Simulation summary

* orthorhombic Sc(CN₂)F (Amm2, no. 38): HSE06 calculated lowest direct bandgap 4.06 eV, ρ_calc 2.73 g cm⁻³, energy relative to competing phases 139 meV per atom
* hexagonal MoTe₂ (P6₃/mmc, no. 194): HSE06+D3 calculated lowest direct bandgap 1.34 eV, ρ_calc 8.49 g cm⁻³ [lab value: smallest direct gap 1.06 eV (roughly, as the A exciton's energy, at an unstated temperature, by spectroscopic ellipsometry, on exfoliated multilayer flakes), density 7.7 g/cm³ (hexagonal, 298 K)]
* rhombohedral MgGa₂Se₂S₂ (R3̄m, no. 166): HSE06 calculated lowest direct bandgap 1.03 eV
* Cs2Ba2SnSe (R-3m): HSE06 calculated lowest direct bandgap 0.98 eV
* orthorhombic NaLi₂AuS₂ (Ibam, no. 72): HSE06 calculated lowest direct bandgap 3.39 eV, ρ_calc 4.37 g cm⁻³, energy relative to competing phases 13 meV per atom
* KH4ClF4 (C2): HSE06 calculated lowest direct bandgap 7.81 eV
* tetragonal LiYH₂O (P4/mbm, no. 127): HSE06 calculated lowest direct bandgap 2.36 eV
* monoclinic Na₂Ti₆O₁₃ (C2/m, no. 12): HSE06 calculated lowest direct bandgap 4.70 eV, ρ_calc 3.53 g cm⁻³, energy relative to competing phases -8 meV per atom [lab value: band gap 3.5 eV (powder)]
* rhombohedral HoCuSnCl₆ (R3, no. 146): r2SCANh (remark: 4f levels left out) calculated lowest direct bandgap 3.61 eV
* cubic Rb₂YInF₆ (Fm3̄m, no. 225): HSE06 calculated lowest direct bandgap 4.39 eV
* monoclinic Ge₂SeBr₂ (Cm, no. 8): HSE06 calculated lowest direct bandgap 1.66 eV
* hexagonal Cr₄TaN₅ (P6̄m2, no. 187): HSE06 calculated lowest direct bandgap 0.50 eV
* tetragonal NaTlBa₂Te₄ (I4̄2m, no. 121): r2SCAN calculated lowest direct bandgap 1.18 eV
* rhombohedral Ca₂SnI₆ (R3̄, no. 148): HSE06 calculated lowest direct bandgap 3.81 eV
* K2P3 (Fmmm): r2SCAN+rVV10 calculated lowest direct bandgap 0.87 eV
* tetragonal KTlCl₄ (I4₁/a, no. 88): r2SCAN+rVV10 calculated lowest direct bandgap 2.72 eV